Calculated properties

* aurostibite (gold diantimonide), Bi$_{\mathrm{Sb}}$, 12.5% Bi-doped: r2SCAN meta-GGA DOS near E$_{F}$ (about ±0.4 eV) 0.402 states/eV per atom
* C15 NbCo2 (space group Fd-3m): DFT (PBEsol) DOS near E$_{F}$ (about ±0.4 eV) 1.567 states/eV per atom, electron spin polarization in an energy window around E$_{F}$ -6.09 %
* Hf2Zr3Al (space group R32), Ta substituting for Hf, 1 in 8: LAK DOS near E$_{F}$ (about ±0.4 eV) 0.710 states/eV per atom
* hexagonal LaFeNi$_{4}$ (space group P$\bar{6}$m2, No. 187): DFT (PBEsol) DOS near E$_{F}$ (about ±0.4 eV) 1.071 states/eV per atom, electron spin polarization in an energy window around E$_{F}$ -48.42 %, max. atomic spin moment m$_{s}$ 2.544 μ_B; vs expt.: LaFeNi4 (alloy, P6/mmm): ordered moment 2.11 μB (for Fe, 20 K, neutron powder diffraction)
* trigonal TiSSe (space group P3m1, No. 156): DFT-LDA DOS near E$_{F}$ (about ±0.4 eV) 0.294 states/eV per atom
* Fe3N (space group P6322): revPBE DOS near E$_{F}$ (about ±0.4 eV) 0.867 states/eV per atom, electron spin polarization in an energy window around E$_{F}$ -42.72 %, max. atomic spin moment m$_{s}$ 2.042 μ_B; vs expt.: ordered moment 2 μB (powder, for Fe, SQUID magnetometry)
* monoclinic Nb$_{2}$AlN$_{3}$ (space group C2/m, No. 12): r2SCAN meta-GGA DOS near E$_{F}$ (about ±0.4 eV) 0.311 states/eV per atom
* alpha′-Ag$_{3}$In: DFT (PBEsol) (remark: doubtful) DOS near E$_{F}$ (about ±0.4 eV) 0.314 states/eV per atom
* SnSi5 (space group P-3m1), B substituting for Si (site 4 of 5), 1 in 30: DFT-LDA DOS near E$_{F}$ (about ±0.4 eV) 0.077 states/eV per atom
* monoclinic Ca$_{3}$Ga$_{8}$ (space group C2/m, No. 12): DFT-LDA DOS near E$_{F}$ (about ±0.4 eV) 0.333 states/eV per atom
* orthorhombic YRe$_{2}$SiC (space group Cmcm, No. 63): DFT (PBEsol) DOS near E$_{F}$ (about ±0.4 eV) 0.481 states/eV per atom
* Li3Al2 (space group R-3m), under +1% of biaxial strain in the (0001) plane ({111} on the underlying cubic axes): r2SCAN+rVV10 DOS near E$_{F}$ (about ±0.4 eV) 0.180 states/eV per atom